DFT results

GGA-PBE predicts that rock-salt SSr has a magnetization M of 0.00 μ_B/atom. r²SCAN+rVV10 gives Pd3Te4 (space group R-3m) a V/N of 23.4 Å³/atom. GGA-PBEsol gives Ta2VPt (space group Ama2) a theoretical density of 15.93 g/cm3 and a N(EF) of 1.36 per eV per atom. r²SCAN+U+rVV10 gives F9Fr3Mn2 (space group C2) (remark: the magnetic order is undecided) a magnetization M of 0.57 μ_B/atom. r²SCAN gives Mn2O6Ta (space group P4_2/mnm) a calculated E_gap of 0.00 eV. r²SCAN+rVV10 predicts that KO3V (space group Pbcm) has a calculated E_gap of 3.41 eV. When it is measured, the band gap is 3.1 eV (powder, 295 K, diffuse reflectance). r²SCAN+U gives Ra5Ni5F29 (space group P1) (remark: the magnetic order is undecided) a magnetization M of 0.03 μ_B/atom. r²SCAN predicts that NaLiCr2F6 (space group Pc) has a magnetization M of 0.00 μ_B/atom. r²SCAN predicts that ILuO (space group P4/nmm) has a V/N of 23.6 Å³/atom. In experiments on it, the volume is 22.80 Å³/atom (293 K, diffraction). GGA-PBE gives CsO6ScSe2 (space group P6_3mc) a theoretical density of 3.53 g/cm3, an energy relative to competing phases of 13 meV per atom and a cohesive energy of 4.62 eV atom⁻¹. HSE06 gives F6KP (space group R-3) a formation energy of -2.94 eV atom⁻¹. As measured, F6KP (phase not stated) has a formation enthalpy of -2350.6 kJ/mol. r²SCAN gives MgNa3Ni4O8 (space group P2/m) (remark: the magnetic order is undecided) a largest site-resolved magnetic moment of 1.62 μ_B, a magnetization of 0.00 T and a magnetic energy difference ΔE = E_other − EFM (lowest-energy other order) of -1 meV per magnetic atom.